Formula  Space group  Case  Functional  Remark  Valence band maximum below the vacuum level [eV]  experiment
SiO₂  C222₁  (110) face, 12.9 Å thick layer  HSE06@PBE  -  8.12  SiO2 (amorphous): ionisation energy = 9.4 eV
GaAlPSb  P3m1  (112̄0) face, 4.1 Å thick layer  HSE06  -  5.88  -
indium nitride InN  -  (112̄0) face, 7.1 Å thick layer  PW91  -  5.44  -
Sn₃SiS₈  -  neutral V_{S} center (site 2 of 3) in a sheet, 24-site supercell  LDA  doubtful  5.98  -
TiGe₂O₆  C2  (001) face, 17.6 Å thick layer  PBE  -  8.13  -
ZnSiN₂  R3̄m  (112̄0) face, 8.5 Å thick layer  PBE  -  5.34  -
gallium sulfide GaS  P6₃mc  2D form, 1-layer  PBEsol+D3  -  6.15  GaS (P63/mmc): ionisation energy = 6.5 eV
t-LaVO₄  -  (100) face, 11.3 Å thick layer  WC  -  6.93  -
gallium aluminum phosphide GaAl₄P₅  I4̄m2  (100) face, 3.9 Å thick layer  PBE  -  5.96  -
alpha-quartz GeO2  P3121  (0001) surface, 9.6 Å film  PBE+D3(BJ)  -  8.24  -
BVS₄  I4̄  (100) face, 5.0 Å thick layer  r2SCAN  -  6.11  -
body-centered tetragonal ZnO  -  (100) face, 5.5 Å thick layer  WC  -  5.29  ZnO (P63mc): ionisation energy = 7.82 eV (photothreshold)
BiSbSe₂Te  R3m  2D form, 2 layers thick  HSE06@PBE  -  5.51  -
ZnTiAs₂S₈  C2  2D form, 2 layers thick  HSE06  -  6.53  -
BN  P6̄m2  2D form, 2 layers thick  rev-vdW-DF2  doubtful  6.03  -
CuPt-type GaInAs₂  -  (112̄0) face, 8.3 Å thick layer  PBEsol  -  4.98  -
sodium bismuth sulfide NaBiS₂  R3̄m  (112̄0) face, 8.0 Å thick layer  HSE06  -  5.22  -
Ge₂CO₂  I4̄m2  2D form, 3 layers thick  SCAN  -  7.77  -
Mo₂SeS₃  -  2D form  RPBE  -  5.62  -
Ge2AsP  Cm  sheet, 1 layer  revPBE+D3(BJ)  -  5.17  -
BiTeI  P3m1  2D form, 1-layer  HSE06@PBE  doubtful  5.91  -
orthorhombic GeS  -  2D form, 3 layers thick  PBE0@PBE  -  5.58  GeS (orthorhombic (GeS-type, Pnma)): ionisation energy = 5.7 eV (photoemission)
HfOS  P2₁3  (001) face, 5.6 Å thick layer  PBE  -  5.69  -
rock-salt AgBr  Fm3̄m  (001) face, 11.7 Å thick layer  PBE+D3(BJ)  -  5.43  AgBr (Fm-3m): ionisation energy = 6 eV (photoemission threshold)
rock-salt ScN  -  (001) face, 13.5 Å thick layer  HSE06  -  4.11  -
layered hexagonal AlN  P6₃/mmc  (101̄0) face, 14.3 Å thick layer  PBE+D3  -  4.58  AlN (P63mc): ionisation energy = 9.5 eV (air-exposed epitaxial film, unchanged after sputter and anneal, synchrotron ARUPS)
SnPtS₂Se₂  Pm  2D form, 3 layers thick  PBE+D3(BJ)  doubtful  5.02  -
Hf₂Zr₂Se₃S₅  -  2D form  PBE  -  5.99  -
Si₂GeSn  P3m1  (112̄0) face, slab thickness 6.2 Å, H-passivated  PBEsol  -  5.04  -
MoSeTe  P3̄m1  2D form, 1-layer  PBE+D3(BJ)  doubtful  5.46  -
Al5PAs3Sb  R3m  (11-20) surface, 4.1 Å film  LDA  -  5.72  -
GeSiO₄  I4₁md  (110) face, 8.6 Å thick layer  PBEsol+D3(BJ)  -  8.30  -